Simulation summary

infinite-layer NiLaO2, P = 15 GPa by WC → net magnetic moment μ 0.0 μB per atom
Co3W (space group Pm-3n, #223) by TASK → net magnetic moment μ 0.7 μB per atom
L10 FePd by LDA+SOC (remark: not the ground state) → net magnetic moment μ 0.0 μB per atom; vs observed: FePd (alloy, Fm-3m): saturation moment per atom 1.685 μB (magnetic induction)
Co3FeGe (space group Cmcm, #63), P = 6 GPa by r2SCAN → net magnetic moment μ 1.5 μB per atom
cubic FeLaO3 (space group Pm-3m, #221) by revTPSS → net magnetic moment μ 0.6 μB per atom; vs observed: FeLaO3 (orthorhombic perovskite, Pnma): saturation moment per atom 0.0088 μB (single crystal, in a saturating field, weak ferromagnetic moment of canted antiferromagnet)
MnCo5Zn6 (space group Cmmm) by PBEsol → net magnetic moment μ 0.5 μB per atom
SnTa2TiO8 (space group P2/m), at 7.5 GPa by PBEsol → net magnetic moment μ 0.1 μB per atom
TiMnFe4 (space group F-43m), +2.25% shear strain between [001] and [110] by r2SCAN (remark: doubtful) → net magnetic moment μ 1.9 μB per atom
Ti2MnPt2CoAl2 (space group C222), P-4m2 order by PBEsol → net magnetic moment μ 0.1 μB per atom
Ir2UGe2 (space group I4/mmm, #139), (001) in-plane biaxial strain of +1% by PBEsol (remark: not the ground state) → net magnetic moment μ 0.4 μB per atom
CuGeF4 (space group C2/c, #15), P = 3 GPa by HISS → net magnetic moment μ 0.2 μB per atom
FeAl (space group Pm-3m) by WC → net magnetic moment μ 0.3 μB per atom
Al2PtEu (space group Cmcm, #63) by HSE06 → net magnetic moment μ 1.8 μB per atom
CrRbSe2 (space group R-3m, #166), parallel (FM) spin order by r2SCAN → net magnetic moment μ 0.8 μB per atom
Sn2MoS2Se4 (space group C2/m, #12) by LDA → net magnetic moment μ 0.1 μB per atom
NpTe (space group Fm-3m) by HSE06 → net magnetic moment μ 2.3 μB per atom